Calculated properties

CuIn₄GaS₈ in F-43m ((111) biaxial strain, ε = +1%) was studied in GGA-PBE, where its electronic density of states near the Fermi level (within about 0.4 eV) equals 0.090 states/eV per atom, its strain energy equals 1.527 meV per atom and its mean in-plane stress σ∥ (positive = tensile) equals 1.291 GPa.

Fe₂Co₃Ni₃ in P-4m2 ((001) biaxial strain, ε = -2.4%) was studied in MEAM (force field), where its V/N equals 11.0 A^3/atom.

A sheet of PbGeS₂Se₂ was studied in HSE (remark: doubtful: this k-mesh is coarse for a metal), where its work function φ equals 5.75 eV.

Pb2FeTaO6 in P4/mmm was studied in PET-OMat-S (machine-learned potential), where its compression modulus equals 160 GPa.

Within GGA-PBEsol, orthorhombic tridymite (SiO₂) in C222₁ ([001] axis strained uniaxially by +1%) is found to have a calculated band gap Eg of 5.52 eV. In the lab, unstrained SiO2 (quartz, P3121) shows a band gap of 9.0 eV (approximate).

Be₂AsI in P3m1 was studied in r²SCAN+D3(BJ) (remark: without LO-TO splitting), where its highest optical phonon frequency at Γ equals 622 cm⁻¹.

Within PBE+U, Sr4Gd2Pt6O13 in Fmmm is found to have a formation energy of -1.91 eV atom⁻¹.

Ag₂PbGeTe₄ in Ama2 (-2.4% (001) biaxial strain, out-of-plane dimension fixed) was studied in GGA-PBEsol, where its strain energy equals 8.158 meV per atom and its mean in-plane stress σ∥ (positive = tensile) equals -1.798 GPa.

Sn₂Si₂SO₇ in Cm was studied in LDA, where its electron band mass equals 0.31 mₑ.

Mg2GeTiO6 in Cc (on the lattice of Mg2GeSiO6) was studied in r²SCAN, where its calculated band gap Eg equals 4.32 eV.

Hf₃CN₂ in P-3m1 was studied in r²SCAN, where its electronic density of states near the Fermi level (within about 0.2 eV) equals 0.262 states/eV per atom.

LaAlS₃ in R3m (pressurized to 4.5 GPa) was studied in GGA-PBE, where its a-axis length equals 6.492 Å, its cell parameter along the c axis equals 8.134 Å, its ρ_calc equals 4.397 g/cm3, its average nearest-neighbor distance equals 2.428 Å and its average of the 6 shortest interatomic distances from the Al site equals 2.316 Å.

AuRuV2O7 in C2 was studied in PET-OMat-S (machine-learned potential), where its lowest q = 0 optical phonon frequency ν_opt (minus sign if imaginary) equals 76.79 cm⁻¹.

Within HSE06@PBE, GaTaO₄ in Cmc2₁ is found to have a calculated minimum direct band gap of 3.934 eV.

LiLaV₂O₇ in I-4m2 (uniaxial strain ∥ [110]: +3%, transverse dimensions constant) was studied in r²SCAN, where its average nearest-neighbor distance equals 1.915 Å, its shortest La–neighbor distance in the first coordination shell equals 2.595 Å and its maximum first-shell La–neighbour separation r_max equals 2.672 Å.

Hf₃NbN₄ in R-3m ((0001) biaxial strain, ε = -3%) was studied in GGA-PBE, where its mean in-plane stress σ∥ (positive = tensile) equals -14.41 GPa.

C15 YIr₂ in Fd-3m was studied in MACE-MPA-0 (machine-learned potential), where its lowest q = 0 optical phonon frequency ν_opt (minus sign if imaginary) equals 76.90 cm⁻¹.

InGa3As4 in P-43m was studied in PBE0, where its calculated band gap Eg equals 1.21 eV. Measurements on In0.25Ga0.75As (alloy, F-43m) find a band gap of 1.18 eV (film, strained on GaAs, optical measurement).

Within GGA-PBEsol, chalcopyrite CuGaSe₂ in I-42d is found to have a formation energy of -0.46 eV atom⁻¹. In the lab, CuGaSe2 (I-42d) shows a formation enthalpy of -316.6 kJ/mol.

sylvanite (AuAgTe₄) ((100) biaxial strain, ε = -4.5%) was studied in HSE03, where its calculated band gap Eg equals 0.00 eV. When unstrained AuAgTe4 (P2/c) is measured, the band gap is 0 eV (metallic, no gap).

RbFe₂Bi₂ in I4/mmm (ferromagnetic) was studied in GGA-PBE, where its magnetization M equals 0.92 Bohr magnetons per atom.

Within HSE, ordered Ga₀.₇₅Al₀.₂₅N in P-43m is found to have a calculated minimum direct band gap of 3.534 eV. Experimentally, Ga0.75Al0.25N (alloy, P63mc) has a band gap of 3.95 eV (film, 106 nm, 300 K, spectroscopic ellipsometry).

Within GGA-PBE, cubic perovskite SrNbO3 in Pm-3m (-0.5% uniaxial strain along [110]) is found to have a lowest q = 0 optical phonon frequency ν_opt (minus sign if imaginary) of 83.01 cm⁻¹.

Ag2CoSn in Pmm2 was studied in PW91, where its magnetization M equals 0.40 Bohr magnetons per atom.